First-principles data

rock-salt RbF (Fm-3m), +1% uniaxial strain along [001] / DFT (PBEsol) / cell volume per atom 22.2 Å^3/atom; vs experimental value: unstrained RbF (Fm-3m): volume = 22.43 Å³/atom (diffraction)
Pb<sub>4</sub>GaVO<sub>8</sub> (Cmmm), under an applied pressure of 2 GPa / DFT (PBEsol) / cell volume per atom 13.2 Å^3/atom
ZnSn<sub>2</sub>Se<sub>3</sub> (Immm) / DFT (PBEsol) / cell volume per atom 23.7 Å^3/atom
ordered NiAl<sub>0.5</sub>In<sub>0.5</sub> (Pmma) / DFT (r2SCAN) / cell volume per atom 15.4 Å^3/atom
Ga8Se5S3 (P3m1), +2% biaxial strain in the (0001) plane / PBEsol+D3(BJ) / cell volume per atom 22.8 Å^3/atom
Pb<sub>2</sub>YNbO<sub>6</sub> (C2/m) / hybrid DFT (HSE06) / cell volume per atom 14.3 Å^3/atom
Fe<sub>3</sub>Pd<sub>4</sub> (C2/m) / PET-OMat-S (machine-learned potential) / cell volume per atom 14.1 Å^3/atom
GeSb6S10 (R-3m), at 1.5 GPa / rev-vdW-DF2 / cell volume per atom 22.9 Å^3/atom
SnPd (Pnma) / DFT (PBEsol) / cell volume per atom 19.0 Å^3/atom; vs experimental value: volume = 18.74 Å³/atom (diffraction)
sodium thioarsenate (I-43m) / DFT (r2SCAN) / cell volume per atom 21.9 Å^3/atom
In<sub>2</sub>Ga<sub>5</sub>P<sub>5</sub>Sb<sub>2</sub> (R3m) / DFT (r2SCAN) / cell volume per atom 24.2 Å^3/atom
Cd2HgZnSe4 (Ima2) / DFT (r2SCAN) / cell volume per atom 27.4 Å^3/atom
Zn<sub>2</sub>PN<sub>3</sub> (Cmc2<sub>1</sub>), under uniaxial strain of -2.4% in the [100] direction / DFT (PBEsol) / cell volume per atom 10.3 Å^3/atom
Zr<sub>5</sub>Se<sub>8</sub> (R-3m) / GFN1-xTB (tight binding) / cell volume per atom 24.7 Å^3/atom
Pb<sub>2</sub>Hf<sub>2</sub>ZrO<sub>8</sub> (C2/m), under an applied pressure of 5 GPa / DFT (r2SCAN) / cell volume per atom 15.0 Å^3/atom
Ge<sub>7</sub>Si<sub>6</sub>C (R3m), under an applied pressure of 12 GPa / DFT (PBEsol) / cell volume per atom 17.7 Å^3/atom